Computed values

crystal, symmetry, case, lab value, functional, remark, result
YScFe4, F-43m, -, -, PW91, -, total magnetic moment per atom 0.98 μ_B/atom
PbSrHf2O6, P4/mmm, at 3 gigapascals, -, PET-OMat-S (machine-learned potential), -, incompressibility 177 GPa
Ti4V3N7, C2/m, +2% strain applied along the [100] axis, -, GFN1-xTB (tight binding), -, elastic strain energy 2.179 meV per atom; tension-positive uniaxial stress 4.635 GPa
TiSi2O6, C222, -, -, r2SCAN, -, V/N 15.6 Å³ per atom
CsCl-type RhMg, Pm-3m, -, volume 14.88 Å³/atom (diffraction), PBEsol, -, V/N 14.8 Å³ per atom
BaSrRu2O6, P4/mmm, -0.5% biaxial strain parallel to (100), -, MACE-MPA-0 (machine-learned potential), -, elastic strain energy 0.424 meV per atom; mean in-plane normal stress in the tension-positive convention -1.057 GPa
orthorhombic PdGe, -, -, -, PBE+SOC, "doubtful: the k-mesh, or the interpolation on it, may be too coarse", average DOS within approximately ±0.2 eV of the Fermi level 0.262 states/eV per atom
CoV2O6, C2/m, -, "saturation moment per atom 0.5 μB (powder, in a saturating field, 2 K, SQUID-VSM)", LDA, -, total magnetic moment per atom 0.33 μ_B/atom
ZrSnS4, P3m1, "+4.5% shear, axes [1-100] and [0001]", -, PET-OMat-S+D3(BJ) (machine-learned potential), -, elastic strain energy 1.015 meV per atom; shear stress component 0.260 GPa
ZrSi2O6, C222, -, -, PBEsol, -, calculated E_gap 5.09 eV
Mn6IrNi, P-6m2, -, -, PBE, -, heat of formation -0.10 eV per atom
TiSi, F-43m, -, -, PBEsol, doubtful: it includes the strain energy of another functional's geometry, relative energy E_rel (reference: Pnma structure) 1527 meV per atom
WO3, Pm-3m, -, WO3 (P21/c): volume 13.24 Å³/atom (diffraction), LAK, -, V/N 13.9 Å³ per atom
HfZr3, P63/mmc, -1.6% biaxial strain in the (0001) plane, -, PBEsol, -, (0001) out-of-plane strain 1.315 %
rock-salt CaO, Fm-3m, -, "volume 13.92 Å³/atom (300 K, diffraction)", r2SCAN, -, V/N 13.9 Å³ per atom
zinc-blende CdSe, -, -, "CdSe (F-43m): Young's modulus 53 GPa (film, on GaSb (211)B substrate, nanoindentation); CdSe (P63mc): shear modulus 15.29 GPa (polycrystal, 295 K, from pulse-echo speeds of sound)", r2SCAN, -, Voigt–Reuss–Hill shear modulus 15.31 GPa; Hill Young's modulus E_H 41.84 GPa; elastic tensor component C11 63.47 GPa; elastic tensor component C12 46.46 GPa; elastic tensor component C44 22.68 GPa
BiTeI, -, two-dimensional structure, -, PW91, doubtful, ionization energy 5.71 eV
Au2InSn2Sb, P-4m2, -, -, PBE, -, calculated E_gap 0.00 eV
CsFeInF6, Imma, -, -, r2SCAN, -, largest local magnetic moment (spin contribution) 3.690 μB
RbPb2I5, I4/mcm, at 6 gigapascals, -, PBEsol, -, hole conductivity effective mass (directional harmonic mean) 0.564 m₀
HgAsNI2, Amm2, at 6 GPa, -, HSE06@PBE, -, calculated min. direct gap 1.621 eV
TaNb2N3, Cm, "+3% (001) biaxial strain, out-of-plane dimension fixed", -, PET-OMAD-S (machine-learned potential), -, elastic strain energy 39.53 meV per atom; mean in-plane normal stress in the tension-positive convention 18.52 GPa
WSiAs, P4/nmm, -, -, PET-OMAD-S (machine-learned potential), -, heat of formation -0.17 eV per atom
Mn2ZrTiO6, R3, -, -, SevenNet-0 (machine-learned potential), -, Voigt–Reuss–Hill shear modulus 46.58 GPa; Hill Young's modulus E_H 125.8 GPa; elastic tensor component C11 238.5 GPa; elastic tensor component C12 131.9 GPa; elastic tensor component C13 91.25 GPa; elastic tensor component C33 178.4 GPa
MnFe, P4/mmm, -4.5% biaxial strain in the (100) plane, -, PBEsol, doubtful, frequency of the lowest Γ-point optical mode (negative values denote imaginary frequencies) 172.3 cm-1
Y2TaNbO8, C2, -, -, PBEsol, -, calculated min. direct gap 3.845 eV
FeCo4, C2/m, +3% axial strain along [100] at fixed cross-section, -, PBEsol, -, average DOS within approximately ±0.2 eV of the Fermi level 1.028 states/eV per atom; degree of spin polarisation around E_F -69.28 %; largest local magnetic moment (spin contribution) 2.526 μB; tension-positive uniaxial stress 11.22 GPa
hcp Cu, -, -, "Cu (fcc, Fm-3m): shear modulus 45 GPa; Cu (phase not stated): Young's modulus 117 GPa (73 K)", EAM (force field), -, Voigt–Reuss–Hill shear modulus 45.05 GPa; Hill Young's modulus E_H 122.3 GPa; elastic tensor component C11 221.4 GPa; elastic tensor component C12 127.5 GPa; elastic tensor component C13 80.80 GPa; elastic tensor component C33 265.0 GPa
VNiSb, F-43m, -, -, SevenNet-l3i5 (machine-learned potential), -, isotropic aggregate V_P 4.919 km s⁻¹; v_t (polycrystal) 2.381 km s⁻¹; elastic Debye temperature θ_D 309.0 K
HfMoN2, P-6m2, at 10 gigapascals, -, PBEsol, -, average DOS within approximately ±0.2 eV of the Fermi level 0.286 states/eV per atom; average electron speed at the Fermi level 2.566 10⁵ m/s
GaAl7, P4/mmm, -, -, r2SCAN, -, V/N 16.0 Å³ per atom
B6P, R-3m, -, "a = 5.99, c = 11.84 Å (rhombohedral), density 2.597 g/cm³ (boron carbide type, 300 K, X-ray)", PBE, -, unit-cell parameter a 5.991 angstrom; unit cell dimension c 11.85 angstrom; ρ_calc 2.593 g/cc; mean NN distance 1.768 angstrom; distance from boron to the closest atom in its first coordination shell 1.739 angstrom; longest B bond length in the first coordination shell 1.917 angstrom